Crystal  Space group  Case  Method  Remark  Result  experiment
monoclinic Hf₃SiO₈  C2/m  -  optB88-vdW  -  mean electron mass 0.71 electron masses  -
rhombohedral LaScB₂O₆  R3̄  -  DFT (LDA)  doubtful  mean electron mass 3.10 electron masses  -
orthorhombic CaSrTi₂O₆  Pmm2  -1.5% (001) biaxial strain, out-of-plane dimension fixed  DFT (PBE)  -  mean distance to the nearest neighbour 2.000 Å; shortest distance from O to its first shell of neighbours 1.810 Å; longest distance from O to its first shell of neighbours 1.942 Å  -
orthorhombic ZrTiO₄  Pnc2  -  DFT (PBEsol)  doubtful  hole mass (harmonic mean over directions) 2.915 m_e  -
orthorhombic Sr₅Fe₂CrO₁₀  Fmm2  -  PBE+U  -  lattice constant a 7.765 Å; lattice constant b 17.86 Å; lattice constant c 7.791 Å  -
MoSeTe  -  two-dimensional structure, biaxially strained in plane by +3.6%  DFT (PBE)  -  calculated smallest direct gap 0.887 eV  -
trigonal TiMo₄Cr₃N₈  P3m1  -  DFT (r2SCAN)  -  density of states within about 0.4 eV of the Fermi level 0.537 states/eV per atom  -
orthorhombic MgSiAs₂O₈  Amm2  -  DFT (r2SCAN)  -  mean electron mass 0.41 electron masses  -
monoclinic TiNb₂TaC₄  P2/m  under uniaxial strain of +3.6% in the [010] direction  r2SCAN+rVV10  -  volume 11.1 Å³ per atom  -
orthorhombic InTlTeSe  Ima2  -  SevenNet-l3i5 (machine-learned potential)  -  volume 32.7 Å³ per atom  -
tetragonal MnFeCo₂  P4mm  under uniaxial strain of +1% in the [100] direction  DFT (PBEsol)  doubtful  net moment 0.69 μB per atom  -
tetragonal Zn₃SeTe₂  I4/mmm  -  DFT (PBE)  -  density of states within about 0.2 eV of the Fermi level 0.398 states/eV per atom  -
cubic NaSn₃  Pm3̄m  -  MACE-MPA-0 (machine-learned potential)  -  longitudinal speed of sound in a polycrystal 3.185 km/s; transverse speed of sound in a polycrystal 1.512 km/s; elastic Debye temperature 169.7 K  -
cubic TlO₄Cl  F4̄3m  +3% (001) biaxial strain, out-of-plane dimension fixed  DFT (LDA)  doubtful  hole mass (harmonic mean over directions) 2.323 m_e  -
1T-CrSe₂  -  under uniaxial strain of +3% in the [112̄0] direction  r2SCAN+rVV10  -  calculated band gap 0.00 eV  CrSe2 (1H (trigonal prismatic) monolayer, P63/mmc): band gap = 0.75 eV (monolayer, film, nanostructure, scanning tunneling spectroscopy)
tetragonal NdZn₂Ge₂  I4/mmm  P = 0.5 GPa  DFT (PBE)  -  density of states within about 0.2 eV of the Fermi level 1.419 states/eV per atom; spin polarisation near the Fermi level 70.18 %; largest spin moment on one atom 3.166 μB  -
PbF2  P212121  -  DFT (PBEsol)  -  longest distance from Pb to its first shell of neighbours 2.683 Å  -
HfZr3S2Se6  Pm  -  GFN1-xTB (tight binding)  doubtful: it relaxed to a cell whose proportions differ from the given one's by over 8%  volume 24.0 Å³ per atom  -
rhombohedral ZnMnSeTe  R3̄m  -  PET-OMat-S (machine-learned potential)  -  energy of formation -0.26 eV per atom  -
hexagonal Na₆SbBi  P6̄m2  under uniaxial strain of +0.5% in the [11̄00] direction  PET-MAD-S 1.6 (machine-learned potential)  -  volume 30.0 Å³ per atom  -
Ga2O3  P3121  -  HSE06@PBE  -  calculated smallest direct gap 3.459 eV  Ga2O3 (β, C2/m): smallest direct gap = 4.9 eV (ARPES)
Bi2AuCuS4  Pm  -  DFT (LDA)  doubtful: the gap is so narrow that the bands may be crossed or inverted  calculated smallest direct gap 0.182 eV  -
trigonal Tl₂As₂SnS₆  P3̄  +1.5% [0001] uniaxial strain, lateral dimensions fixed  HSE06@PBE  -  calculated band gap 1.70 eV  unstrained Tl2As2SnS6 (P-3): band gap = 1.68 eV (powder, diffuse reflectance)
trigonal GeSi₂C₃  P3m1  -  rev-vdW-DF2  -  volume 11.7 Å³ per atom  -
WFeCo2P2  Pmc21  -4.5% biaxial strain in the (001) plane  DFT (PBE)  -  volume 11.2 Å³ per atom  -
geikielite (MgTiO3)  R-3  -  rigid-ion Morse (force field)  -  elastic constant C44 56.61 GPa; Poisson's ratio (Hill average) 0.293; longitudinal speed of sound in a polycrystal 8.454 km/s; transverse speed of sound in a polycrystal 4.571 km/s; elastic Debye temperature 692.1 K  longitudinal speed of sound = 8.38 km/s (ilmenite structure, polycrystal), transverse speed of sound = 4.49 km/s (ilmenite structure, polycrystal), Debye temperature = 687 K (from elastic constants, from the density and sound velocities measured by Liebermann)
BaTiO3  Amm2  -  DFT (PBEsol)  doubtful  hole mass (harmonic mean over directions) 1.197 m_e  -
tetragonal LiSc₂Ga₂  P4/mbm  +2.4% isotropic strain within the (100) plane  DFT (PBE)  doubtful: the k-mesh, or the interpolation on it, may be too coarse  density of states within about 0.2 eV of the Fermi level 0.788 states/eV per atom  -
tetragonal MgCuO₂  P4mm  -  DFT (LDA)  doubtful  density of states within about 0.4 eV of the Fermi level 0.230 states/eV per atom  -
InGa2N3  I-4m2  +2% uniaxial strain along [001], other dimensions held  GFN1-xTB (tight binding)  -  lowest optical phonon at the zone centre (negative if imaginary) 89.78 cm⁻¹  -
cubic SnSiO₄  F4̄3m  -  DFT (PBEsol)  -  mean electron mass 0.47 electron masses  -
rhombohedral Ag₂TaNbO₆  R3̄  -  SevenNet-0 (machine-learned potential)  -  lowest optical phonon at the zone centre (negative if imaginary) -127.2 cm⁻¹  -